Computed values

Formula, Space group, Case, measured, Functional, Remark, Result
Sc₂Rh₂TeS, "P-4m2, #115", -, -, PET-OMat-S (machine-learned potential), -, Γ-point frequency of the computational cell's topmost phonon branch 275.6 1/cm; ScRhTe–ScRhS mixing energy (F-43m endmembers as reference) 41.08 meV/atom
Na₂GeN₂, "I4/mmm, #139", +0.75% biaxial strain in the (100) plane, -, HSEsol, without LO-TO splitting, highest-frequency Γ mode without LO–TO splitting 1003 1/cm
ordered Sn₀.₅Ge₀.₂₅Si₀.₂₅, "Pmm2, #25", at 2 GPa, -, mBEEF, -, theoretical E_gap 0.0 eV
CaCo2P2, I4/mmm, -, -, PET-OMat-S (machine-learned potential), -, lowest zone-center optical phonon frequency (negative if imaginary) 194.4 1/cm
MgZn2SeTe2, P3m1, on the lattice of CdZn2SeTe2, -, HSE03, -, theoretical E_gap 1.5 eV
CdHgBe₂Te₄, "P3m1, #156", -, -, r²SCAN, without LO-TO splitting, highest-frequency Γ mode without LO–TO splitting 479 1/cm
Sc2S3, P21/m, -, -, GGA-PBEsol, -, total (electronic + ionic) dielectric constant 18
chalcopyrite silver indium sulfide, -, -, volume = 24.16 Å³/atom (diffraction), HSE, -, average volume per atom 25 Å3/atom
HgAs₂, "Fmmm, #69", -, -, HSE, doubtful: it includes the strain energy of another functional's geometry, enthalpy of formation 0.3 eV per atom
TiTaN, "P4/nmm, #129", -, -, DFT-LDA, -, average volume per atom 12 Å3/atom
Ti₂TaSb, "P4/mmm, #123", -, -, MACE-MPA-0 (machine-learned potential), -, average volume per atom 18 Å3/atom
La5YO9, P31m, -, -, r²SCAN+D3(BJ), -, hole effective mass m_h* harmonically averaged over directions 2.421 m_e
RuNi₂Cu, "P-6m2, #187", -1.5% uniaxial strain along [1-100], -, r²SCAN, -, electron-phonon resistivity at 300 K 10 μΩ·cm
TaW₄, "R-3m, #166", -1% biaxial strain in the (11-20) plane, -, GGA-PBEsol, -, lowest zone-center optical phonon frequency (negative if imaginary) 166.2 1/cm
Al₅P₂As₂Sb, "Imm2, #44", -, -, GGA-PBEsol, -, average volume per atom 23 Å3/atom
Rb2AuAs, Cmcm, on the lattice of Cs2AuAs, -, RS-DDH, -, theoretical E_gap 1.6 eV